DFT results

According to r²SCAN, PbGe4 (R3m) has an average volume per atom of 26 A^3/atom.

At the r²SCAN level, Li3YAs2 (P-3m1) (remark: without LO-TO splitting) shows a maximum zone-center phonon frequency (no LO-TO splitting) of 446 cm^-1.

At the GGA-PBEsol level, Ag3PdNi (P2/m) shows a D_calc of 10.86 g/cc, an avg. NN distance rNN of 2.692 Å, an a-axis length of 4.802 Å, a b lattice parameter of 2.777 Å, a unit-cell parameter c of 11.32 Å and a lattice parameter β (conventional cell) of 97.95 deg.

According to rVV10, Ti5S2Se6Te2 (P3m1) has an average volume per atom of 23 A^3/atom.

At the HSE03 level, V3B4 (Immm) (at the lattice parameters of Ti3B4) shows a calculated band gap of 0.0 eV.

According to WC, LiICl2 (P63/mmc) has an electron effective mass of 0.52 m0.

According to rev-vdW-DF2, Sr2Zn2In2Al3Ga (C2) (remark: doubtful: it includes the strain energy of another functional's geometry) has an E_form of -0.3 eV per atom.

According to HSE, Sb3GaN2As2 (Cmm2) has an average volume per atom of 21 A^3/atom.

At the r²SCAN level, Mn2RuAl2Ga (I4mm) (remark: doubtful: the cell and its end members may not have kept one structure) shows a formation energy referenced to the P4/mmm phases of Mn2RuAl3 and Mn2RuGa3 of -3.553 meV atom⁻¹.

At the optB88-vdW level, TiCrRu5Ir (Amm2) shows an average volume per atom of 14 A^3/atom.

At the r²SCAN level, ordered Mg0.75Hg0.25S (P-43m) (+1% (110) biaxial strain) shows an average volume per atom of 24 A^3/atom.

At the GGA-PBEsol level, Al2ZrO5 (Cmcm) (-1% (001) biaxial strain) shows a lowest optical-branch frequency at the BZ center (negative for an imaginary mode) of 39.74 cm^-1, an average ε∞ of 3.701 and a polarization-averaged long-wavelength refractive index of 1.924.

According to r²SCAN, CsHg2GaSe4 (I222) has an a-axis length of 6.698 Å, a b lattice parameter of 8.482 Å, a unit-cell parameter c of 9.307 Å, a D_calc of 5.776 g/cc, an avg. NN distance rNN of 2.602 Å and a mean separation ⟨d⟩ between mercury and its 2 closest neighbors of 2.479 Å.

At the HSE level, TiAu4 (I4/m) (+1.5% uniaxial strain along [100]) shows a density of states N(E) averaged over approximately EF ± 0.2 eV of 0.308 states/eV per atom, an elastic strain energy of 0.874 meV atom⁻¹ and a stress along the uniaxial loading direction (positive for tension) of 1.181 GPa.

At the rVV10 level, BiInSe3 (R3m) shows a lowest optical-branch frequency at the BZ center (negative for an imaginary mode) of 39.19 cm^-1.

According to r2SCAN+rVV10, manganese ditelluride (MnTe2) (P6_3/mmc) (remark: not the ground state) has an average volume per atom of 27 A^3/atom. When MnTe2 (Pa-3) is measured, the volume is 27.89 Å³/atom (diffraction).